At the HISS level, LaGaTeSe (space group Pmc21) shows a calculated electronic band gap of 0.9 eV. According to DFT (r2SCAN), FeLa2TiO6 (space group P21/c) has a calculated electronic band gap of 0.2 eV. According to sX-LDA, Nb2 Se5 (space group Fdd2, No. 43) has a calculated electronic band gap of 0.0 eV. At the DSH level, Ca4AsP11 (space group P1) shows a calculated electronic band gap of 1.9 eV. At the MN12-SX level, Ba2 La1 O6 Ta1 (space group C2/m, No. 12) (-2% biaxial strain in the (001) plane) shows a calculated electronic band gap of 5.1 eV. At the DFT-LDA level, Al7 As2 Sb5 (space group R3m, No. 160) (+2% uniaxial strain along [11-20], other dimensions held) shows a calculated electronic band gap of 0.2 eV. According to hybrid DFT (HSE06), Cd2 S3 Sr1 (space group Immm, No. 71) has a calculated electronic band gap of 2.1 eV. According to MS0, SBr (space group Aea2) has a calculated electronic band gap of 2.9 eV. According to HSE06+D3(BJ), Bi1 F12 Mg1 Sb1 (space group P1, No. 1) (+3% biaxial strain in the (001) plane) has a calculated electronic band gap of 5.3 eV. At the hybrid DFT (HSE06) level, Mn1 Si2 (space group Fm3̄m, No. 225) shows a calculated electronic band gap of 0.0 eV. According to hybrid DFT (HSE06), Cd1 Mg4 S1 Se4 (space group Imm2, No. 44) has a calculated electronic band gap of 3.3 eV. According to DFT (PBEsol), Ca2 Li1 O1 P1 (space group P4/mmm, No. 123) has a calculated electronic band gap of 0.4 eV. At the DD-RSH-CAM+SOC level, O8 Pb3 Ta2 (space group R3̄m, No. 166) shows a calculated electronic band gap of 4.7 eV. According to DFT (r2SCAN), Rb3TaTe2Po2 (space group Fmm2) has a calculated electronic band gap of 1.5 eV. According to hybrid DFT (HSE06), Ba2 Br1 C1 I1 N2 (space group Cm, No. 8) (at 3 GPa) has a calculated electronic band gap of 5.0 eV. At the HSE03 level, S1 Ta1 (space group I4₁md, No. 109) shows a calculated electronic band gap of 0.0 eV. At the DFT (PBEsol) level, Ir3 La1 Zn2 (space group P6/mmm, No. 191) shows a calculated electronic band gap of 0.0 eV. At the DFT (r2SCAN) level, Ge1 O4 Sr2 (space group I4/mmm, No. 139) (+2% biaxial strain in the (001) plane) shows a calculated electronic band gap of 3.3 eV. At the rVV10 level, In2Ga2SSe3 (space group Pm) (-1% biaxial strain in the (001) plane) shows a calculated electronic band gap of 0.4 eV. According to hybrid DFT (HSE06), Cl6 Sn1 Zr1 (space group R3̄, No. 148) has a calculated electronic band gap of 3.2 eV. According to hybrid DFT (HSE06), Ca1 Cl6 Cs1 La1 (space group P312, No. 149) (on the lattice of CsCaLaBr6) has a calculated electronic band gap of 6.6 eV. According to DD-RSH-CAM, monoclinic HfO2 (space group P21/c) has a calculated electronic band gap of 6.7 eV. In the lab, HfO2 (P21/c) shows a band gap of 5.7 eV (monoclinic). According to HSE06+D3, Ag1 Ca1 Cl1 Se1 (space group R3̄m, No. 166) (+1.5% biaxial strain in the (0001) plane) has a calculated electronic band gap of 2.6 eV. At the hybrid DFT (HSE06) level, Pb2 S3 Te1 Zn2 (space group Pm, No. 6) shows a calculated electronic band gap of 2.3 eV. At the hybrid DFT (HSE06) level, Cs2MgI3Cl (space group Immm) shows a calculated electronic band gap of 4.1 eV. According to hybrid DFT (HSE06), O3 W1 (space group Pbcn, No. 60) (at 9 GPa) (remark: doubtful: two programs disagree under PBEsol) has a calculated electronic band gap of 2.9 eV. In experiments on O3 W1 (monoclinic) at ambient pressure, the band gap is 2.6 eV (approximate value). According to hybrid DFT (HSE06), ordered Ge₀.₇₅Sn₀.₂₅ (space group P3m1, No. 156) has a calculated electronic band gap of 0.0 eV. According to hybrid DFT (HSE06), ordered In₀.₂Ga₀.₈P (space group R3m, No. 160) (+2% uniaxial strain along [0001]) has a calculated electronic band gap of 1.9 eV. At the DFT (r2SCAN) level, Al1 Ga3 P2 Sb2 (space group P3m1, No. 156) (on the lattice of Ga3AlAs2Sb2) shows a calculated electronic band gap of 0.0 eV. At the TM level, ScZrTi2As2 (space group I4mm) shows a calculated electronic band gap of 0.0 eV. According to optB88-vdW, Nb2 V1 (space group I4/mmm, No. 139) has a calculated electronic band gap of 0.0 eV. According to DFT-LDA, scheelite-type YVO₄ (-2% uniaxial strain along [001]) has a calculated electronic band gap of 2.7 eV. Experiment gives YVO4 (I41/amd) an optical gap of 3.78 eV (at an unstated temperature, by optical absorption, on a single crystal).